DFT (PBEsol) gives B3N2P (P3m1) a unit-cell edge length a of 2.763 Å and a unit cell dimension c of 6.936 Å.

PET-OMat-S+D3(BJ) (machine-learned potential) predicts that ZnMg2Cl6 (C2/m) has a ΔEf of -1.88 eV/atom.

BLYP predicts that the (11-20) surface of AlGaMgO4 (R3m) (7.9 Å film) (remark: doubtful: it includes the strain energy of another functional's geometry) has a surface energy per unit area of 0.81 J/m2.

DFT (PBE) predicts that a (11-20)-oriented surface of TiHf3C4 (R-3m) (slab thickness = 6.4 Å) has a density of states within about 0.2 eV of the Fermi energy of 0.227 states/eV per atom.

DFT (PBE) predicts that a slab cut parallel to the (010) plane of NiPdGeSi (≈12-Å-thick layer with the outermost Ge substituted by Ta, indices in the ordered crystal's lattice basis) has an electron work function of 4.06 eV.

DFT (PBEsol) predicts that Si5Ge11 (Pm) has an atomic volume of 21.8 Å³/atom.

r2SCAN+D3(BJ) gives a neutral v_Bi center in BiNaAsBr (R3m) (periodic cell with 28 atoms) an average outward movement of the atoms coordinating the defect site of 0.070 Å and a displacement d_max of the most displaced host atom of 0.094 Å.

WC predicts that Ge3Si7 (Imm2) has a computed largest Eg near the Fermi energy of 0.367 eV and a computed E_LUMO − E_HOMO of 0.367 eV. When Si0.70Ge0.30 (alloy, amorphous) is measured, the optical gap is 1.5 eV (film, hydrogenated amorphous alloy).

DFT (PBEsol) predicts that a (11-20)-oriented surface of InF3 (R-3c) (slab thickness = 5.4 Å) has an electron affinity χ of 6.15 eV.

SCAN gives SrSi2 (Fddd) (remark: doubtful) a density of states within about 0.4 eV of the Fermi energy of 0.273 states/eV per atom.

DFT (PBE) predicts that a neutral O_i center in hexagonal LaCl3 (La-rich limit, 24-atom supercell) (remark: doubtful: it includes the strain energy of another functional's geometry) has an E_f of 0.88 eV.

HSE06@PBE predicts that a (010)-oriented surface of AlGa3InAs5 (Cm) (slab thickness = 4.1 Å) has an electron affinity χ of 3.42 eV.

DFT-LDA predicts that a Ca_K center in tetragonal KHF2 (1 in every 8 substituted) has a substitution energy E_sub of 0.95 eV.

DFT (PBEsol) gives ZnGaInO4 (R3m) a unit-cell edge length a of 3.318 Å and a unit cell dimension c of 25.80 Å.

DFT (r2SCAN) gives Si3GeN4O2 (P1) an atomic volume of 12.3 Å³/atom.

PBEsol+D3 predicts that a 2D sheet of SnCuO2 (P4mm) (number of layers: 1) (remark: doubtful: it includes the strain energy of another functional's geometry) has a ΔEf of -0.72 eV/atom.

AM05 predicts that SnGe4Si (Imm2) (remark: doubtful: it includes the strain energy of another functional's geometry) has a ΔEf of 0.06 eV/atom.

DFT-LDA gives a (10-10)-oriented surface of NiAs-type CuSn (P63/mmc) (slab thickness = 10.7 Å) a surface energy per unit area of 1.24 J/m2.

vdW-DF-cx predicts that the (110) surface of TiCo2Al (P4/mmm) (4.1 Å film) has a density of states within about 0.2 eV of the Fermi energy of 0.842 states/eV per atom.

revTPSS gives a (10-10)-oriented surface of w-BN (slab thickness = 11.1 Å) an electron affinity χ of 2.48 eV. In the lab, BN (cubic, F-43m) shows an electron affinity of -0.3 eV.

DFT (r2SCAN) predicts that S substituting for N (next to 2 Al and 4 Sc) in AlSc4N5 (I4/m) (1 in 15) (remark: doubtful) has a total spin magnetic moment of the cell of 0.399 Bohr magnetons and a largest on-site spin moment of 0.016 Bohr magnetons.

DFT (r2SCAN) predicts that wulfenite (PbMoO4) (I41/a) has an atomic volume of 15.0 Å³/atom. When it is measured, the volume is 14.88 Å³/atom (diffraction).

SevenNet-0 (machine-learned potential) gives a neutral v_Ca center in Mg4CaO5 (R-3m) (supercell size: 40 atoms, reference: pure elements) an E_f of 6.52 eV.

DFT (PBE) gives TiZr2Ba3O9 (P-3m1) a modulus of rigidity (Hill average) of 94.71 GPa, a Young's modulus E in the Hill approximation of 235.6 GPa, a max. Γ phonon freq. (computed cell) of 755.3 cm-1, a ν_VRH of 0.244, a longitudinal wave velocity of the polycrystalline aggregate of 6.791 km s⁻¹ and an isotropic aggregate VS of 3.953 km s⁻¹.

Stillinger-Weber (force field) gives ZnHg3S2Te2 (Cm) an atomic volume of 27.6 Å³/atom.

DFT (PBE) predicts that Zn2CdMgO4 (I4/mmm) has a modulus of rigidity (Hill average) of 67.51 GPa, a Young's modulus E in the Hill approximation of 174.4 GPa and a max. Γ phonon freq. (computed cell) of 525.3 cm-1.

HSE06@PBE predicts that the (11-20) surface of GaAlN2 (P3m1) (9.4 Å film) has an ionization potential (IP) of 6.72 eV.

DFT (r2SCAN) predicts that a neutral Ni_Fe center in Ni2PdFe (P4/mmm) (supercell size: 32 atoms, reference: pure elements) has an E_f of 0.57 eV.

MACE-MPA-0 (machine-learned potential) predicts that the (111) surface of Cs2TeI6 (Fm-3m) (13.4 Å film) has a surface energy per unit area of 0.04 J/m2.

revTPSS predicts that HgCdTe2 (P-4m2) has an atomic volume of 35.4 Å³/atom.

GFN1-xTB (tight binding) predicts that Si4Ge3Sn (P3m1) has an atomic volume of 24.0 Å³/atom.

rVV10 predicts that a 2D sheet of CdSnSSe (R3m) (number of layers: 1) has an average nearest-neighbour interatomic distance of 2.636 Å, a thickness between the outermost atoms of 5.066 Å and a unit-cell edge length a of 4.177 Å.